Computed values

DFT-HSE06 run on pre-perovskite lead(II) titanate in No. 87 finished: calculated VBM–CBM gap = 3.5 eV
r2SCAN+U fit to orders run on BeMn8SiB10O24Te2 in P-4, transition: Néel finished: mean-field Néel temperature T_N from energy mapping = 62 K, Curie–Weiss temperature ΘCW from exchange parameters fitted to magnetic orderings = -107 K, magnon band width W_mag (fit to spin configurations) = 8 meV, magnon speed from a fit to the energies of magnetic configurations = 1.8 km/s
DFT-r2SCAN run on VPd2 in No. 71, (0 3 1) surface finished: specific surface energy = 1.8 J/m^2
r2SCAN+U+rVV10 run on Ba4ZnScOsMoO12 in No. 186 finished: E(lowest collinear) − E(spin spiral) = 1.9 meV per magnetic atom, modulation period of the spiral spin structure = 9 Å, deviation from collinearity of the nearest mutually rotated spins in the spin spiral = 60 °, magnitude of the spin-spiral wave vector q = 416 ° per nm
r2SCAN+rVV10 run on BiCu3O4 in Pmmn finished: net magnetic moment μ = 0.0 μ_B/atom
DFT-r2SCAN run on scandium(III) fluoride in No. 182 finished: net magnetic moment μ = 0.0 μ_B/atom
r2SCAN, by a search for non-collinear orders run on Sr2FeRuO6 in No. 225 finished: net moment μ_net with unconstrained spin directions = 0.00 μB per formula unit
PBEsol+DMFT at 600 K with J = 0.5 eV and a fixed double counting, paramagnetic run on Sc2TiCoPd8 in No. 123, j: 0.5, double counting: fixed, bands: pbesol, kelvin: 600 finished: PM-state E_gap (DMFT) = 0.0 eV
r2SCAN+rVV10 run on Hg4SiO4 in No. 88 finished: formation enthalpy = -1.2 eV atom⁻¹
DFT-r2SCAN run on YAu3O6 in No. 2 finished: average volume per atom = 14 A^3/atom
derived from AFQMC on cohesion (with the RPA's size correction) run on AgIn2AsS2 in I-4m2 finished: electron correlation contribution to the cohesive energy = 1.53 eV atom⁻¹
r2SCAN+rVV10 run on SnN2O6 in P21 finished: formation enthalpy = -0.8 eV atom⁻¹
r2SCAN+U run on CrNbF6 in I4/mmm finished: average volume per atom = 17 A^3/atom; vs experimental value: volume = 16.22 Å³/atom (293 K, diffraction)
DFT-HSE06 run on AgInSe2 in R-3m finished: calculated minimum direct band gap = 0.22 eV; vs experimental value: AgInSe2 (chalcopyrite, I-42d): band gap = 1.23 eV
r2SCAN0 run on Li2Ca2NdYF12 in No. 1 (remark: 4f moments left out) finished: net magnetic moment μ = 0.0 μ_B/atom
DFT-r2SCAN run on phosphorus(V) nitride in No. 14, (1 0 -2) surface finished: ionization potential = 7.6 eV